According to SevenNet-l3i5 (machine-learned potential), CdMgO3Zn (No. 8) (+3% biaxial strain in the (001) plane, other dimensions held) has a ΔE vs. the undeformed cell of 16.82 meV per atom and an average in-plane stress (σ_xx + σ_yy)/2 (tensile > 0) of 6.149 GPa.
At the LDA (VWN) level, NbTi (No. 65) (remark: doubtful: it includes the strain energy of another functional's geometry) shows a total energy with respect to the Pmmn structure of -77.30 meV per atom.
According to PBE+D2, Cr4AlSnC2 (P-6m2) (-2.4% biaxial strain in the (0001) plane) has a density of electronic states g(E) within roughly 0.2 eV on either side of the Fermi level of 0.870 states/eV per atom, an electron spin polarization in an energy window around E_F of -8.29 % and a maximum site-projected spin moment of 0.377 μB.
According to PBE, O7ScSi2Y (No. 5) has an atomic volume of 12.4 Å^3/atom.
As measured, CuO2Sc (3-layer polytype, R-3m) has an optical gap of 3.88 eV (powder, UV-vis absorption spectra). At the GW (G₀W₀@PBE) level, 2H-CuO2Sc shows a calculated minimum direct energy gap of 3.448 eV.
At the PBEsol level, a free-standing 2D crystal of InSe shows an ionization energy of 6.01 eV.
When RuZr (Pm-3m) is measured, the volume is 17.21 Å³/atom (diffraction). According to PBEsol, B2 RuZr has an atomic volume of 16.9 Å^3/atom.
According to r2SCAN, BaLiTeF (P4/nmm) (-2.4% biaxial strain in the (110) plane, other dimensions held) has a ΔE vs. the undeformed cell of 8.941 meV per atom and an average in-plane stress (σ_xx + σ_yy)/2 (tensile > 0) of -2.324 GPa.
At the revPBE level, Al3O6Y (No. 146) (on the lattice of ScAl3O6) shows a calculated band gap E_g of 5.48 eV.
At the LDA+U level, SnZnO2 (P4mm) (remark: doubtful) shows an electron band mass of 0.33 m₀.
At the MACE-MPA-0 (machine-learned potential) level, ScBP2 (P3m1) (remark: doubtful: it relaxed to a cell whose proportions differ from the given one's by over 8%) shows a frequency of the lowest Γ-point optical mode (negative values denote imaginary frequencies) of 54.87 cm-1.
In experiments on unstrained ClHfN (β, R-3m), the band gap is 3.5 eV (indirect, approximate). According to r2SCANh, ClHfN (No. 166) (+1% biaxial strain in the (0001) plane) has a calculated band gap E_g of 3.19 eV.
According to PBEsol, wurtzite SZn (No. 186) has a frequency of the lowest Γ-point optical mode (negative values denote imaginary frequencies) of 69.17 cm-1.
At the PBE level, AlNi2W (No. 225) (on the lattice of WRu2Al) shows a density of electronic states g(E) within roughly 0.2 eV on either side of the Fermi level of 0.768 states/eV per atom, a mean Fermi velocity ⟨v_F⟩ of 3.341 10⁵ m/s and a maximum site-projected spin moment of 0.000 μB.
At the r2SCAN level, Cd3Hg3S5Se (No. 156) shows an E_f of -0.49 eV/atom.
According to PBEsol, CO3Rb2 (No. 193) has a harmonic average of the effective mass of holes over crystal directions of 2.684 m₀.